Simulation summary

| Compound | Symmetry | Functional | Remark | Calculated E_g [eV] | lab value |
|---|---|---|---|---|---|
| hexagonal Ti₆C₅Sb | P6₃/mmc | DFT-r2SCAN | - | 0.00 | - |
| monoclinic Sr₂LaVO₃N₂ | P2₁/c | DFT-HSE06 | - | 3.37 | - |
| monoclinic SrMoS₄ | C2/m | vdW-DF3-opt2 | - | 0.89 | - |
| monoclinic Eu₂Hf₇N₁₁ | C2/m | DFT-r2SCAN | - | 0.00 | - |
| triclinic CaMo₃S₄ | P1̄ | DFT-HSE06 | - | 1.88 | - |
| rhombohedral Tb₂MgNi₉Zn₃B₃ | R3̄m | DFT-r2SCAN | 4f levels left out | 0.00 | - |
| tetragonal Bi₂Ge₄O₁₁ | P4₂/m | DFT-HSE06 | - | 4.62 | - |
| monoclinic Ga₃AlN₄ | P2₁/m | HSEsol | - | 3.17 | Al0.25Ga0.75N (alloy): optical gap 4.2 eV (film, nanostructure, 10 K, approximate absorption edge, waveguide layer in GaN quantum dot heterostructure, photoluminescence excitation) |
| monoclinic BaBeSiO₂F₄ | P2₁/m | DFT-HSE06 | - | 7.41 | - |
| BaPd7ClF15 | R3 | r2SCAN0 | - | 3.83 | - |
| orthorhombic CsNiO₂F | Cmcm | r2SCAN+U | - | 0.00 | - |
| orthorhombic Cs₂CaGeTe₂Se₂ | Fmm2 | HSE06+D3 | - | 1.96 | - |
| triclinic K₃AgMg₄(AsO₄)₂(PO₄)₂·4H₂O | P1 | DFT-HSE06 | - | 4.78 | - |
| cubic BaBe₁₃ | Fm3̄c | DFT-r2SCAN | - | 0.00 | - |
| CoMnSiO4 | Pnma | r2SCAN+U | - | 2.76 | - |
| orthorhombic BaSrCuH₅ | Ama2 | r2SCAN+rVV10 | - | 1.76 | - |
| Ag3HfF7 | Cm | DFT-HSE06 | - | 3.38 | - |
| tetragonal Ba₁₂TiO₈(O₂)₆ | P4̄ | DFT-HSE06 | - | 3.21 | - |
| hexagonal Sr₄Cd₂As₂Se₃ | P6₃/mmc | G0W0 with spin-orbit coupling | - | 1.83 | - |
| monoclinic KSc₂₁Te₃₂ | P2/m | DFT-HSE06 | - | 0.70 | - |
| orthorhombic AlTaO₄ (aluminum orthotantalate) | Cmmm | DFT-HSE06 | - | 3.49 | - |
| hexagonal Mg₃ZnO₄ | P6₃mc | DFT-HSE06 | - | 4.50 | - |
| scheelite-type strontium tungsten oxide | - | DD-r2SCANH with spin-orbit coupling | - | 7.55 | - |
| cubic Dy₂Sn₂O₇ (dysprosium stannate) | Fd3̄m | DFT-HSE06 | 4f levels left out | 4.54 | - |
| tetragonal Ba₃In₂O₆ | I4/mmm | DFT-HSE06 | - | 2.14 | band gap 2.8 eV (tetragonal, powder) |
| Li4HgCdSn2S8 | Pm | DFT-HSE06 | - | 2.80 | - |
| monoclinic Bi₂ZnSnO₈ | C2/c | DFT-r2SCAN | - | 0.14 | - |
| monoclinic Cu₁₂Cd₆ThGe₅Te₂₄ | C2 | HSEsol | - | 0.70 | - |
| orthorhombic CdBeSe₂ | Pna2₁ | DFT-HSE06 | - | 2.82 | - |
| monoclinic InSn₂Te₂Br | P2₁/m | r2SCAN+rVV10 | - | 0.60 | - |
| monoclinic LiSrLaTeO₆ | Pc | DFT-HSE06 | - | 5.48 | - |
| rhombohedral Bi₄TeSe₄S | R3̄m | DFT-HSE06 | - | 0.76 | - |